Computed values

[isotropic Eliashberg theory in PBEsol] A15 triniobium tin (space group Pm-3n, #223): isotropic Eliashberg Tc = 33.7 K [experiment: superconducting temperature 18.05 K (zero magnetic field)]
[r2SCAN, of the electrons alone, at long wavelengths] Li2SnF6 (space group P-31m): refractive index (RI) = 1.473, linear birefringence = 0.003
[r²SCAN] rhombohedral NaInO2 (sodium indate) (space group R-3m, #166): enthalpy of formation = -1.88 eV/atom
[GGA-PBEsol] cubic Ni2ZrAl (space group Fm-3m, #225): thermal pressure coefficient at room temperature (PBEsol) = 5.69 MPa/K
[anisotropic Eliashberg theory in r2SCAN] tetragonal SrZnAl3 (space group I4mm, #107): Tc within anisotropic Migdal-Eliashberg theory at the r2SCAN level = 0.0 K
[PBEsol with the coupling to phonons] L10 PtZn: γ = 1.18 mJ/(mol K²)
[r²SCAN] CsScO2 (space group Fd-3m): density = 3.81 g cm⁻³, energy relative to competing phases = 65 meV/atom, atomisation energy per atom = 5.45 eV/atom
[r²SCAN] perovskite LiNiH3 (remark: the magnetic order is undecided): largest site-resolved magnetic moment = 0.43 μB, saturation magnetisation μ_0M_s = 0.00 T, magnitude of the spin polarization at the Fermi level = 0.0 %, energy by which FM order is favored over the best competing order = -3 meV per magnetic atom
[r²SCAN] rhombohedral KInSe2 (space group R-3m, #166): calculated Eg = 1.66 eV [experiment: KInSe2 (C2/c): band gap 2.71 eV (film, UV/visible spectroscopy)]
[r2SCAN+rVV10] rock-salt thorium monoarsenide: calculated Eg = 0.00 eV
[r²SCAN] Cs3GaF6 (space group Fm-3m) (remark: without LO-TO splitting): highest phonon wavenumber at q = 0 (without LO–TO splitting) = 537 cm^-1
[GGA-PBEsol] KMgAs (space group P4/nmm), temperature: 300: κL along the c axis at room temperature from the phonon BTE with PBEsol = 1.61 W/mK